crystal & symmetry & functional & result & measured \\
\hline
BaBiO$_{2}$I & Cmcm, No. 63 & r²SCAN+rVV10 & volume 24.8 Å³ per atom & volume 24.69 Å³/atom (diffraction) \\
Mn$_{2}$RuPt intermetallic & I4/mmm, No. 139 & PBE & largest atomic moment 2.94 μB; magnetisation 0.00 T; size of the spin polarisation at Fermi level 0.0 %; lead of parallel spins over the best other order -308.3 meV per magnetic atom & - \\
YAgTe2 & P-421m & HSE06 & computed band gap 1.44 eV & - \\
LaLu(BO$_{3}$)$_{2}$ & R$\bar{3}$, No. 148 & HSE06 & computed least direct gap 6.86 eV; density 5.69 g/cm³; energy above competing phases 25 meV/atom & - \\
lithium titanium vanadium oxide (LiTi$_{2}$V$_{2}$O$_{6}$) & C2/m, No. 12 & HSE06 & formation energy -2.81 eV per atom & - \\
yttrium germanide (YGe$_{3}$) & Cmmm, No. 65 & r2SCAN & computed band gap 0.00 eV & - \\
cesium sodium tin selenide (CsNaSn$_{2}$Se$_{5}$) & P$\bar{1}$, No. 2 & r²SCAN+rVV10 & density 4.70 g/cm³; cohesive energy 3.29 eV/atom & - \\
NbAl$_{2}$ intermetallic & Cmcm, No. 63 & r2SCAN & formation energy -0.38 eV per atom & - \\
Mn$_{2}$Cu$_{3}$Be$_{3}$ intermetallic & I4/mmm, No. 139 & r2SCAN & density 6.21 g/cm³; energy above competing phases 157 meV/atom; cohesive energy 3.68 eV/atom; states at Fermi level 0.33 per eV per atom & - \\
Y2MnFe3 & R-3m & r2SCAN & volume 17.3 Å³ per atom & - \\
Sr$_{2}$Pb intermetallic & Pnma, No. 62 & r2SCAN & formation energy -0.72 eV per atom & - \\
SBr$_{2}$ & Aea2, No. 41 & r²SCAN+D4 & formation energy 0.09 eV per atom & - \\
thallium hafnium telluride (TlHf$_{2}$Te$_{6}$) & Amm2, No. 38 & r²SCAN+rVV10 & formation energy -0.69 eV per atom & - \\
rubidium chromium chloride (RbCrCl$_{3}$) & Pm$\bar{3}$m, No. 221 & PBE & largest atomic moment 3.49 μB; magnetisation 0.37 T; size of the spin polarisation at Fermi level 100 %; lead of parallel spins over the best other order 82 meV per magnetic atom & - \\
K4AuTlSn3 & P1 & r2SCAN & magnetic moment 0.00 μB per atom & - \\
FeMoCl6 & R3 & r²SCAN+U+rVV10 & computed band gap 1.44 eV & - \\